DFT results

Crystal, Symmetry, Case, Functional, Remark, Result, experimental value
AlB2-type HfB2, P6/mmm, -, vdW-DF-cx, -, unit cell dimension a 3.137 Å; c 3.469 Å, "a = 3.142, c = 3.476 Å (hexagonal)"
cesium antimony bromide, P-3m1, on the r2SCAN+rVV10 structure, "G₀W₀@r²SCAN, plus r²SCAN's shift by spin-orbit coupling", -, computed bandgap energy 3.05 eV, "optical gap = 2.52 eV (powder, absorption edge)"
geikielite (MgTiO3), R-3, -, B3LYP, the highest of several in any direction, zone-center LO phonon frequency 817 cm-1, -
CdSc2S4, Fd-3m, -, DFT-LDA, -, E_form -1.64 eV atom⁻¹, -
lanthanum hexaboride, Pm-3m, -, revPBE+D3, -, C33 496 GPa; C44 95.8 GPa; C66 95.8 GPa, "C44 = 84 GPa (single crystal, 200 K, ultrasonic)"
orthorhombic antimony triselenide, -, -, rev-vdW-DF2, -, computed bandgap energy 0.79 eV, band gap = 1.2 eV (300 K)
GdAl2, Fd-3m, -, rVV10, -, C33 167 GPa; C44 59.9 GPa; C66 59.9 GPa, "C44 = 64.61 GPa (4 K, measured elastic constants)"
B2 YIr, -, -, HSE, -, atomic volume 19.8 A^3/atom, volume = 19.65 Å³/atom (diffraction)
L12 PdAu3, -, -, r²SCAN+D4, -, E_form -0.09 eV atom⁻¹, "PdAu3 (alloy, Fm-3m): formation enthalpy = -32 kJ/mol (298 K, direct reaction calorimetry)"
cadmium silicon phosphide chalcopyrite, -, -, r²SCAN, -, atomic volume 21.2 A^3/atom, -
cotunnite (lead(II) chloride), -, -, optB86b-vdW, -, E_form -1.37 eV atom⁻¹, formation enthalpy = -359.4 kJ/mol (298 K)
Ba4B11O20F, Cmc2_1, -, optB88-vdW, -, unit cell dimension a 18.900 Å; b 10.707 Å; c 8.636 Å, "a = 18.811, b = 10.715, c = 8.603 Å (296 K, diffraction, on the paper's own axes)"
La5Ge3, P6_3/mcm, -, PBE0, -, total magnetic moment per atom 0.11 μB per atom, -
rubidium titanyl phosphate, Pna2_1, -, rVV10, -, C33 158 GPa; C44 52.1 GPa; C66 43.9 GPa, -
alpha-cadmium sulphate, -, -, BEEF-vdW, -, E_form -1.34 eV atom⁻¹, "formation enthalpy = -933.2 kJ/mol (powder, standard thermochemical table)"
chromium monoboride, Cmcm, -, rev-vdW-DF2, -, total magnetic moment per atom 0.00 μB per atom, -
BaV2O6·H2O, P212121, -, PBE+U, -, atomic volume 14.5 A^3/atom, -
α-phosphorus sesquisulfide, Pnma, -, vdW-DF3-opt2, -, unit cell dimension a 10.337 Å; b 9.456 Å; c 13.488 Å, "a = 10.456, b = 9.548, c = 13.625 Å (diffraction, on the paper's own axes)"
EuCd2P2, P-3m1, -, BLYP, -, Eu spin moment 6.81 μ_B, -
CsSbS2, P2_1/c, -, AM05, -, unit cell dimension a 7.726 Å; b 9.840 Å; c 7.162 Å; unit-cell angle β 102.74 degrees, "a = 7.715, c = 7.059 Å (structure determination, on the paper's own axes)"
LiCa3OsO6, R-3c, -, SCAN, in its own antiferromagnetic order, total magnetic moment per atom 0.00 μB per atom, -
CoNb2O6, Pbcn, -, r²SCAN+D4, -, E_form -2.59 eV atom⁻¹, -
Sb2O5, C2/c, -, HSE, -, unit cell dimension a 12.677 Å; b 4.800 Å; c 5.439 Å; unit-cell angle β 103.69 degrees, "a = 12.65, b = 4.78, c = 5.42 Å (powder, X-ray diffraction, on the paper's own axes)"
tetragonal bismuth oxide iodide, P4/nmm, -, RPBE, it relaxed far from the starting structure, highest zone-center phonon frequency with LO-TO splitting 452 cm-1, -